Simulation summary

Within PBEsol+U, Nd3BaN (Pm-3m) is found to have a density of states within about 0.2 eV of the Fermi level of 0.962 states/eV per atom, a spin polarisation near the Fermi level of 12.12 % and a largest spin moment on one atom of 2.940 μB. Within PBEsol, YSbO$_4$ (#65) is found to have a transverse speed of sound in a polycrystal of 3.658 km/s and an elastic Debye temperature of 513.9 K. Ti$_2$BaKO$_6$ (#225) was studied in GAM (remark: doubtful), where its lowest optical phonon at the zone centre (negative if imaginary) equals -272.7 cm⁻¹. InB$_4$N$_2$As$_3$ (#160) was studied in PBEsol, where its volume equals 12.2 Å³ per atom. Within MS-B86bl, NaInSe2 (I-42d) (on the lattice of NaGaSe2) is found to have a calculated band gap of 2.09 eV. Within PBEsol, GaInAsSb (#25) (-3% strain applied along the [100] axis) is found to have a volume of 28.0 Å³ per atom. Within r2SCAN, Al$_4$PAs$_2$Sb (#25) is found to have a mean electron effective mass of 0.29 electron masses. Sc2NbZn (P4/mmm) was studied in r2SCAN+rVV10, where its formation energy equals -0.12 eV per atom. Within PET-OMat-S (machine-learned potential), VTa$_2$N$_3$ (#190) is found to have a volume of 10.9 Å³ per atom. Within PBEsol, Heusler AlCo$_2$Nb (#225) (+0.8% isotropic strain within the (001) plane) (remark: without LO-TO splitting) is found to have a highest zone-center phonon frequency of 326 cm⁻¹. calcio-olivine (Ca$_2$SiO$_4$) was studied in r2SCAN, where its lattice constant a equals 11.21 Å, its lattice constant b equals 6.747 Å, its lattice constant c equals 5.076 Å, its density equals 2.981 g/cm³, its mean distance to the nearest neighbour equals 1.827 Å and its shortest distance from Ca to another atom equals 2.289 Å. When Ca2SiO4 (Pnma) is measured, a = 11.371, b = 6.782, c = 5.091 Å (diffraction, on the paper's own axes) and the density is 2.97 g/cm³ (γ (olivine structure), 293 K). Within r2SCAN+rVV10, Mo$_4$TaNb (#65) is found to have a volume of 16.2 Å³ per atom. AlGa$_5$In$_2$P$_8$ (#156) was studied in MS0, where its hole mass (harmonic mean over directions) equals 0.362 m_e. Within LDA, VTiSeTe$_3$ (#156) is found to have a volume of 22.9 Å³ per atom. AuRb$_2$Br (#160) was studied in PBEsol, where its mean electron effective mass equals 0.38 electron masses. Zn$_2$AgI$_5$ (#1) was studied in MACE-MPA-0+D3(BJ) (machine-learned potential), where its formation energy equals -0.72 eV per atom. Within PBEsol, CdBeGe$_2$As$_4$ (#121) (using the BeZnGe$_2$As$_4$ cell parameters) is found to have a lowest optical phonon at the zone centre (negative if imaginary) of 52.68 cm⁻¹. Within PBEsol+U, VBaSbO$_6$ (#149) is found to have a calculated band gap of 1.98 eV. Within r2SCAN, NbCu2 (I4/mmm) is found to have a density of states within about 0.2 eV of the Fermi level of 0.698 states/eV per atom and a mean Fermi velocity of 5.874 10⁵ m/s. VSe$_4$ (#124) was studied in MACE-MPA-0 (machine-learned potential), where its elastic constant C44 equals 18.09 GPa, its Poisson's ratio (Hill average) equals 0.232, its longitudinal speed of sound in a polycrystal equals 3.297 km/s, its transverse speed of sound in a polycrystal equals 1.947 km/s and its elastic Debye temperature equals 229.9 K. Within r2SCAN, Sn$_3$PbSe$_4$ (#65) is found to have a formation energy of -0.47 eV per atom. C$_5$H$_3$ClN$_2$O$_2$ (#1) (at p = 2 GPa) was studied in r2SCAN+D3(BJ), where its lowest optical phonon at the zone centre (negative if imaginary) equals 71.79 cm⁻¹. Within PBEsol, Ba$_2$Sb (#139) (-0.5% strain applied along the [110] axis) is found to have an energy relative to the unstrained cell of 0.131 meV/atom and a uniaxial stress, positive in tension of -0.207 GPa. In4GaP5 (I-4) was studied in PBEsol (remark: doubtful), where its mean electronic relative permittivity equals 11.35 and its long-wavelength refractive index (mean over directions) equals 3.369. NbScO$_4$ (#36) was studied in r2SCAN, where its static dielectric constant equals 24.8. Within PBEsol, Cu3In2GaTe6 (Cm) is found to have a density of 6.082 g/cm³, a mean distance to the nearest neighbour of 2.595 Å, a lattice constant a of 7.463 Å, a lattice constant b of 12.98 Å, a lattice constant c of 7.503 Å and a β of the conventional cell of 109.4 °. Ag$_2$YMg (#123) was studied in PBEsol, where its volume equals 20.5 Å³ per atom. Within HSE06, ThAgLiRb$_2$O$_4$ (#8) is found to have a lowest optical phonon at the zone centre (negative if imaginary) of 56.30 cm⁻¹. NbTiF$_6$ (#225) was studied in PBEsol, where its net magnetic moment equals 0.38 μB per atom. Within r2SCAN, NbCaNO$_2$ (#99) is found to have a mean electronic relative permittivity of 4.731, a long-wavelength refractive index (mean over directions) of 2.175 and a birefringence (extraordinary less ordinary index) of 0.079. Within LDA, AlAgKF$_6$ (#5) is found to have a volume of 14.8 Å³ per atom. NbBiBa$_2$O$_6$ (#12) was studied in r2SCAN+rVV10, where its volume equals 15.6 Å³ per atom.